Simulation summary

Within PBE+D3(BJ)-ATM, MoSi2-type Au$_2$Al (external pressure of 16 GPa) is found to have a density of states within about 0.2 eV of the Fermi energy of 0.222 states/eV per atom and a Fermi-surface average of v$_F$ of 11.73 10⁵ m/s.
rock-salt SnP (space group Fm-3m) was studied in PET-MAD-S 1.6 (machine-learned potential), where its G$_{VRH}$ equals 40.62 GPa, its VRH-averaged elastic modulus E equals 102.7 GPa, its C11 equals 151.3 GPa, its C12 equals 33.10 GPa and its C44 equals 31.48 GPa.
Within rSCAN, WC-type molybdenum phosphide (biaxially strained by -1.2% in the (0001) plane) is found to have a volume of 14.2 A^3/atom. When unstrained MoP (P-6m2) is measured, the volume is 14.35 Å³/atom (diffraction).
Within PBEsol, Al2 Ga1 In1 N4 (space group Pm) (-1.2% (010) biaxial strain) is found to have a unit cell dimension a of 5.190 Å, a cell parameter along the b axis of 3.248 Å, a length of lattice vector c of 5.548 Å, a theoretical density of 5.230 g/cm³, an average nearest-neighbor distance ⟨d$_{NN}$⟩ of 1.915 Å and a shortest N–neighbor distance in the first coordination shell of 1.853 Å.